{"compound": "monoclinic tungsten zirconium silicide (W3Zr2Si4)", "space_group": "C2/m", "method": "rev-vdW-DF2", "atomic volume [Å^3/atom]": 16.0}
{"compound": "CuZn3", "space_group": "P63/mmc", "method": "PBE", "atomic volume [Å^3/atom]": 13.7}
{"compound": "monoclinic InAlGa2As2Sb2", "space_group": "Pm", "method": "PBEsol", "atomic volume [Å^3/atom]": 26.9}
{"compound": "monoclinic Ga4In2PSb4As", "space_group": "Pm", "method": "LDA", "atomic volume [Å^3/atom]": 27.2}
{"compound": "orthorhombic lead cadmium tin telluride (Pb3CdSn2Te6)", "space_group": "Cmmm", "method": "PET-OMat-S (machine-learned potential)", "atomic volume [Å^3/atom]": 33.6}
{"compound": "monoclinic barium strontium calcium fluoride (BaSrCa2F8)", "space_group": "P2/m", "method": "PBE", "atomic volume [Å^3/atom]": 16.0}
{"compound": "double perovskite WNiBa2O6", "measured": "volume = 13.11 Å³/atom (diffraction)", "method": "PET-OMat-S (machine-learned potential)", "atomic volume [Å^3/atom]": 13.8}
{"compound": "Cs2HF", "space_group": "R-3m", "method": "PBE", "atomic volume [Å^3/atom]": 30.5}
{"compound": "MnCoPd6", "space_group": "P4/mmm", "method": "PBEsol", "atomic volume [Å^3/atom]": 14.0}
{"compound": "Hf", "space_group": "Cmcm", "measured": "Hf (P63/mmc): volume = 22.35 Å³/atom (diffraction)", "method": "PBE", "atomic volume [Å^3/atom]": 22.4}
{"compound": "fcc Ir", "space_group": "Fm-3m", "measured": "volume = 14.15 Å³/atom (diffraction)", "method": "PBE", "atomic volume [Å^3/atom]": 14.5}
{"compound": "cubic hafnium zirconium nitride (Hf2ZrN4)", "space_group": "Fd-3m", "method": "revPBE", "atomic volume [Å^3/atom]": 13.6}
{"compound": "LuInTa2O8", "space_group": "P2", "method": "PBEsol", "atomic volume [Å^3/atom]": 12.2}
{"compound": "rocksalt CaS", "measured": "volume = 23.03 Å³/atom (diffraction)", "method": "PBE", "atomic volume [Å^3/atom]": 23.4}
{"compound": "LaFeO3", "space_group": "R-3c", "measured": "LaFeO3 (Pnma): volume = 12.14 Å³/atom (275 K, diffraction)", "method": "PBEsol", "atomic volume [Å^3/atom]": 11.2}
{"compound": "Lu2AgLiS4", "space_group": "Pm", "method": "PBEsol", "atomic volume [Å^3/atom]": 20.9}